Computed values

Ga7N4P3 [Cm] by r2SCAN meta-GGA → lattice constant a 6.009 Å, lattice constant b 3.470 Å, lattice constant c 20.10 Å
TaMoN [P4/nmm] by r2SCAN+SOC → volume 12 Å³/atom; vs expt.: volume = 12.34 Å³/atom (diffraction)
ScZrRuAg [P4mm] by PET-OMat-S (machine-learned potential) → volume 19 Å³/atom
WMoS4 [P-6m2], neutral sulfur on the tungsten site (S_W), 24-atom cell, chemical potentials of the pure elements by LAK (remark: doubtful: it includes the strain energy of another functional's geometry) → formation energy 6.5 eV
K2CN2 [C2/m], (100) surface, 8.1 Å film by r2SCAN+D3(BJ) → surface energy 0.7 J/m2
La2IrPt3Si4 [P-4m2], neutral lanthanum on the platinum site (La_Pt) (4-fold site), calculated in a cell of 40 atoms by HSE06 hybrid DFT → density of states within about 0.4 eV of the Fermi level 0.326 states/eV per atom
Ti3Nb2VN6 [Pmm2], antimony-on-niobium substitution (Sb_Nb) (site 1 of 2), 1 of 8 replaced by r2SCAN meta-GGA → density of states within about 0.4 eV of the Fermi level 0.446 states/eV per atom
AgGaP2Se5S [P1] by rev-vdW-DF2 → volume 23 Å³/atom
Cr8Ru [I4/mmm], (110) face, film thickness 12.1 Å by GGA-PBEsol → density of states within about 0.2 eV of the Fermi level 1.190 states/eV per atom
MoAl [P4/nmm] by SevenNet-l3i5 (machine-learned potential) → volume 15 Å³/atom
Ba2AgSi, (11-20) film, slab thickness of about 9 Å, indexed in the ordered cell, Ag atoms nearest the surface replaced with Cu by r2SCAN meta-GGA (remark: doubtful: the cells may be in different spin or electronic states, so their differences needn't come from the stated change) → ionization energy 2.5 eV
WInO4 [Cmmm] by r2SCAN meta-GGA → density of states within about 0.4 eV of the Fermi level 0.219 states/eV per atom
ZrPd14Bi [P4/mmm], neutral missing palladium atom (v_Pd) (site 3 of 5), 32-atom cell, chemical potentials of the pure elements by HSE06 hybrid DFT (remark: doubtful: it includes the strain energy of another functional's geometry) → formation energy 1.6 eV
Rh3Zn2Al [Cmmm], (010) face, film thickness 18.9 Å by r2SCAN meta-GGA → mean distance to the nearest neighbour 2.560 Å, distance between the film's outermost nuclei 16.98 Å, shortest distance between two atoms 2.541 Å
infinite-layer SrCuO2 [P4/mmm] by v2-sregTM → density of states within about 0.4 eV of the Fermi level 0.188 states/eV per atom
Cd4Zn2S5Se [P3m1], neutral missing cadmium atom (v_Cd) (site 4 of 4), calculated in a cell of 36 atoms by DD-r2SCANH (remark: doubtful: the moment doesn't fit the electron count, so bands are partly filled on this k-mesh) → computed widest gap near the Fermi level 1.639 eV, computed gap between filled and empty levels 0.000 eV, net spin moment of the cell 1 μB, largest spin moment on one atom 0.203 μB
Ba3SiO5 [I4/mcm], ruthenium-on-silicon substitution (Ru_Si), 1 of 4 replaced by DFT-LDA (remark: doubtful: it includes the strain energy of another functional's geometry) → substitution energy 8.5 eV
HfZr2TiN2 [Amm2] by GGA-PBEsol → formation energy -1.4 eV/atom
Ba2CaMg3 [P4/mmm], zirconium-on-calcium substitution (Zr_Ca), 25% Zr doping by r2SCAN meta-GGA → density of states within about 0.4 eV of the Fermi level 0.925 states/eV per atom
NaLiH2S2 [C2], neutral missing sulfur atom (v_S), 24-atom cell, chemical potentials of the pure elements by r2SCAN+D4 (remark: doubtful: it includes the strain energy of another functional's geometry) → formation energy 2.6 eV
V6IrNi [Pm-3] by r2SCAN meta-GGA → density of states within about 0.4 eV of the Fermi level 0.953 states/eV per atom
Ca2Ni [Cmcm], (001) face, film thickness 7.9 Å by HSE06 hybrid DFT → work function 2.6 eV
MgYAu2 [P4/mmm], (110) surface, 7.2 Å film by GGA-PBEsol → work function 3.5 eV
Rb3CrO8 [I-42m], molybdenum-on-chromium substitution (Mo_Cr), 1 of 4 replaced by r2SCAN+rVV10 (remark: doubtful: it includes the strain energy of another functional's geometry) → substitution energy -0.2 eV